DFT results

PBEsol+D3 predicts that Na₂CsAs [Pmmn] has a calculated smallest direct gap of 0.316 eV.
LDA (VWN) predicts that AuCu3-type Pb₃U [Pm3̄m] (remark: not the ground state) has a density of states within about 0.2 eV of the Fermi level of 2.635 states/eV per atom, a mean Fermi velocity of 1.494 10⁵ m/s, a spin polarisation near the Fermi level of 67.61 % and a largest spin moment on one atom of 2.207 μB. In experiments on it, the ordered moment is 1.7 μB (for U, roughly).
r2SCAN gives NiPd2CuSn4 [C2/m] (+1.2% uniaxial strain along [001]) a volume of 19 Å³ per atom.
MACE-MPA-0 (machine-learned potential) gives InMoMg₂O₆ [R3] a volume of 12 Å³ per atom.
LDA gives ZnAs₂ [I4₁22] an energy relative to the P-3m1 structure of -137.1 meV/atom.
HSE06 predicts that Ni₅HfSc₄ [P4/mmm] has a calculated band gap of 0.0 eV.
PBEsol predicts that Sn5C4O [Immm] has a density of states within about 0.2 eV of the Fermi level of 0.144 states/eV per atom.
PBEsol gives TiAlMo5 [Fmm2] (at 3 GPa) a density of states within about 0.2 eV of the Fermi level of 0.718 states/eV per atom.
LDA predicts that SnZrSi₂O₈ [I4̄] has a mean electron mass of 0.49 electron masses.
r2SCAN gives La₂ZnMgGe₂ [Immm] a density of 5.857 g/cm³, a mean distance to the nearest neighbour of 2.979 Å, a lattice constant a of 4.289 Å, a lattice constant b of 4.305 Å, a lattice constant c of 15.74 Å and a mean distance from the Ge site to its 9 nearest neighbours of 3.043 Å.
LDA predicts that an ultrathin sheet of CoCl₂ has a net moment of 1.0 μB per atom.
PET-OMat-S (machine-learned potential) gives In₃Rh₂Fe [P4/mmm] (remark: not the ground state; without LO-TO splitting) a top optical phonon of 192 cm⁻¹.
PBEsol gives AgLiC₂ [P6̄m2] (biaxial ε_∥ = -3%, (0001) plane) a mean electron mass of 0.27 electron masses.
r2SCAN predicts that Hg₅MgSeTe₅ [P3m1] has a volume of 34 Å³ per atom.
PET-OMat-S (machine-learned potential) gives Ga₃AgCa [I4mm] a lowest optical phonon at the zone centre (negative if imaginary) of 70.58 cm⁻¹.
vdW-DF2 predicts that PbC₂O₄ [C2/c] (biaxial ε_∥ = +1.6%, (010) plane) (remark: doubtful) has a mean electron mass of 3.25 electron masses.